First-principles data

* ordered Mg0.5Cd0.5SnO3 in R3, +1% (0001) biaxial strain: DFT-PBE lattice constant a 5.510 Å, lattice constant c 14.53 Å, density 6.132 g/cm³, mean distance to the nearest neighbour 2.104 Å, shortest distance from Sn to its first shell of neighbours 2.080 Å, longest distance from Sn to its first shell of neighbours 2.160 Å
* HfTiSi2C4 in P3m1: GW (G0W0@PBE) theoretical smallest direct gap 1.548 eV
* Ge8SiC in Imm2, shear strain of +1.12% between the [100] and [010] directions: PET-OMat-S (machine-learned potential) energy relative to the unstrained cell 0.341 meV/atom, shear stress 0.436 GPa
* V3Ta2Si in P63/mmc, +1.5% (0001) biaxial strain: SevenNet-0 (machine-learned potential) volume 15.0 Å³/atom
* Al4As3N in P-43m: optB86b-vdW volume 19.2 Å³/atom
* ordered Sn0.5Ge0.5C7 in P-42m: PET-OMat-S (machine-learned potential) formation energy 0.99 eV/atom
* γ-Si3N4 in Fd-3m: vdW-DF-C09 formation energy -1.39 eV/atom [experimental value: formation enthalpy -776 kJ/mol (powder, oxide melt drop solution calorimetry)]
* Ag2PbSnS4 in C2/m: DFT-PBE density of states within about 0.2 eV of the Fermi level 0.215 states/eV per atom
* WMoN2 in C2/m, -0.5% uniaxial strain along [010]: revPBE (remark: doubtful: the average over energy may be far from the value at the Fermi level itself, and can even change the other way) density of states within about 0.4 eV of the Fermi level 0.459 states/eV per atom
* Sn3GeO8 in I-42m: DFT-PBEsol lattice constant a 4.953 Å, lattice constant c 10.63 Å, density 7.088 g/cm³, mean distance to the nearest neighbour 1.938 Å, shortest distance from O to its first shell of neighbours 1.793 Å, longest distance from O to its first shell of neighbours 2.218 Å
* BaIr2B2 in I4/mmm: DFT-PBE density of states within about 0.2 eV of the Fermi level 0.255 states/eV per atom, Drude plasma energy (mean over directions) 3.146 eV, Drude plasma energy (in the basal plane) 3.404 eV, Drude plasma energy (along c) 2.551 eV, resistivity times mean free path, ρλ (mean over directions) 27.09 10⁻¹⁶ Ω m², resistivity times mean free path, ρλ (in the basal plane) 23.15 10⁻¹⁶ Ω m²
* In3P2As in P3m1: DFT-r2SCAN (remark: without LO-TO splitting) highest zone-center phonon 327 cm-1
* Cu5SnO6 in P3m1: DFT-PBE volume 12.7 Å³/atom
* Si6C5Ge in P3m1, external pressure of 1.5 GPa: DFT (LDA) density of states within about 0.4 eV of the Fermi level 0.142 states/eV per atom
* TaInSr2O6 in I4/m: DFT (LDA) theoretical smallest direct gap 3.987 eV [experimental value: TaInSr2O6 (P21/c): band gap 3.84 eV (powder, diffuse reflectance)]
* MnFe2CoNi8 in C2/m, -1% uniaxial strain along [100]: MEAM (force field) energy relative to the unstrained cell 0.809 meV/atom, uniaxial stress, positive in tension -2.310 GPa
* B2NP in Cmm2, external pressure of 6 GPa: PBE+D3(BJ) longest distance from P to its first shell of neighbours 1.839 Å, change in volume -13.27 %
* TiGeO4 in Cmmm: DFT-PBE formation energy -2.30 eV/atom
* Sn2GaMn2 in Cmce: DFT-PBE theoretical gap between filled and empty bands at the mesh's k-points, which can be wider than the band gap (0 if under 0.1 eV) 0.00 eV
* CuNaO in Cmme, lattice fixed to that of AgCuO: DFT-PBE mean distance to the nearest neighbour 1.928 Å, mean distance from the Na site to its 2 nearest neighbours 2.174 Å
* Pb2HfBa3O9 in P4/mmm: LAK (remark: doubtful: the gap is so narrow that the bands may be crossed or inverted) theoretical smallest direct gap 0.365 eV
* In6NI3 in Fm-3m: PET-MAD-S 1.6 (machine-learned potential) (remark: without LO-TO splitting) highest zone-center phonon 142 cm-1
* chalcopyrite-type NaPN2, -1.6% (001) biaxial strain: DFT-PBEsol static dielectric constant 9.3
* ordered PbS0.5Se0.5 in R-3m: PBE0 theoretical band gap 1.35 eV [experimental value: PbS0.5Se0.5 (alloy, Fm-3m): band gap 0.33 eV (300 K)]